Computed values

triclinic Br3Cl3LiNa5 [P1]; DFT (PBEsol); shear modulus (Hill average) 2.68 GPa; Young's modulus (Hill average) 7.64 GPa; highest zone-centre vibration of the computed cell 320.1 cm⁻¹; energy of mixing from Li2ClBr and Na2ClBr in the P-4m2 structure 2.943 meV/atom; Poisson's ratio (Hill average) 0.424; longitudinal speed of sound in a polycrystal 3.073 km/s
tetragonal C3Nb4 [I4/mmm]; DFT (r2SCAN); resistivity from phonons at 300 K (in the basal plane) 41.17 μΩ cm; resistivity from phonons at 300 K (along c) 92.51 μΩ cm; electron-phonon coupling constant λ 0.781; electrons' mean free path at 300 K 3.672 nm
tetragonal GaPdRuTi [I-4m2], lattice fixed to that of ZrRuPdGa; rSCAN; density of states within about 0.2 eV of the Fermi level 0.339 states/eV per atom; mean Fermi velocity 5.445 10⁵ m/s
Na3VH6 [R-3]; revTPSS; net magnetic moment 0.20 μB per atom
Ga2S2Se [Cc], -2% biaxial strain in the (001) plane; hybrid DFT (HSE06); lattice constant a 11.22 Å; lattice constant b 6.549 Å; lattice constant c 7.232 Å; density 4.101 g/cm³; mean distance to the nearest neighbour 2.271 Å; shortest distance from Ga to its first shell of neighbours 2.202 Å
monoclinic Ag2AuMg3Pd6 [C2/m]; EAM (force field) (remark: doubtful: it relaxed to a cell whose proportions differ from the given one's by over 8%); volume 16.6 Å³ per atom
B2AsSb [R3m]; PET-OMAD-S (machine-learned potential); volume 15.7 Å³ per atom
triclinic Br5ClLuRb3 [P1]; DFT (r2SCAN); formation energy -2.22 eV per atom
hexagonal Au2Nb [P6/mmm], at 12 GPa; WC; density of states within about 0.2 eV of the Fermi level 0.300 states/eV per atom; mean Fermi velocity 6.436 10⁵ m/s
cubic Co2GeSi3 [Pn-3m]; DFT (PBEsol); formation energy -0.46 eV per atom
BaSr2Zn3O6 [C2], at 4.5 GPa; DFT (r2SCAN); static dielectric constant 12.3
monoclinic CdHgSe4Zn2 [Cm]; DFT (r2SCAN); hole mass (harmonic mean over directions) 0.228 m_e; highest zone-centre vibration of the computed cell 207.5 cm⁻¹
rhombohedral S2Y3 [R-3m]; rev-vdW-DF2; volume 23.7 Å³ per atom
monoclinic O12Se3Te [P2], strained +1.5% in shear between [001] and [010]; DFT (PBEsol); lowest optical phonon at the zone centre (negative if imaginary) 63.77 cm⁻¹
Sc3Cu2Zn3 [P-62m]; HSE12s; density of states within about 0.2 eV of the Fermi level 0.692 states/eV per atom
triclinic F6O2PSb [P-1]; SevenNet-l3i5+D3(BJ) (machine-learned potential); lowest optical phonon at the zone centre (negative if imaginary) 30.08 cm⁻¹
MgO3Si ilmenite; PET-OMAD-S (machine-learned potential); volume 8.8 Å³ per atom [measured: volume 8.75 Å³/atom (diffraction)]
tetragonal CdIn2Se4 [I422]; optB88-vdW; volume 28.0 Å³ per atom
Ba3InN3 [P63/m]; PET-OMat-S+D3(BJ) (machine-learned potential) (remark: without LO-TO splitting); highest zone-center phonon frequency 507 cm⁻¹
monoclinic B4Pd3Pt5 [Cm]; DFT (PBEsol); longitudinal speed of sound in a polycrystal 4.558 km/s; transverse speed of sound in a polycrystal 1.923 km/s; elastic Debye temperature 277.4 K
tetragonal GaIn2Zr [I4/mmm]; DFT (r2SCAN) (remark: without LO-TO splitting); highest zone-center phonon frequency 191 cm⁻¹
α-Li2O; DFT (r2SCAN); static dielectric constant 7.0 [measured: static permittivity 8.8 (polycrystal, 298 K)]
monoclinic Cl2La2OS3Sn2 [Pm], lattice fixed to that of La2Pb2S3OCl2; DFT (PBEsol); lowest optical phonon at the zone centre (negative if imaginary) 32.35 cm⁻¹; mean electronic relative permittivity 5.186; long-wavelength refractive index (mean over directions) 2.277
tetragonal In2TaTi3 [P4/mmm], at 10 GPa; DFT (PBEsol) (remark: without LO-TO splitting); highest zone-center phonon frequency 274 cm⁻¹